| Formula | Space group | Case | Functional | Remark | Result | observed |
|---|---|---|---|---|---|---|
| ZnTe (zinc telluride) | P6<sub>3</sub>/mmc, #194 | - | HSE12 | - | density of states within about 0.4 eV of the Fermi level 0.243 states/eV per atom | - |
| BrF<sub>2</sub>Rb | P6<sub>3</sub>/mmc, #194 | - | PBE0-1/3+SOC | - | computed smallest direct gap 6.083 eV | - |
| AgHg2BSe4 | I-4 | - | DFT (PBEsol) | - | formation energy -0.12 eV/atom | - |
| BaS | P63/mmc | - | MS-PBEl | - | volume 33.2 Å³/atom | BaS (Fm-3m): volume = 32.58 Å³/atom (diffraction) |
| intermetallic CaMn<sub>2</sub>Sn<sub>2</sub> | I4/mmm, #139 | - | r2SCAN meta-GGA | - | magnetic moment 0.00 μB/atom | - |
| CdLiPTe<sub>4</sub> | I-4, #82 | - | r2SCAN meta-GGA | - | lowest optical phonon at the zone centre (negative if imaginary) 27.52 cm⁻¹ | - |
| intermetallic Mg<sub>2</sub>NiCu | Fm-3m, #225 | - | DFT (PBEsol) | without LO-TO splitting | highest zone-center phonon 305 cm-1 | - |
| FIrS | P3m1, #156 | at 2 GPa | HSE06+D3 | - | lattice constant a 3.334 Å; lattice constant c 4.677 Å; density 8.972 g/cm³; mean distance to the nearest neighbour 2.241 Å; shortest distance from Ir to its first shell of neighbours 2.239 Å; longest distance from Ir to its first shell of neighbours 2.247 Å | - |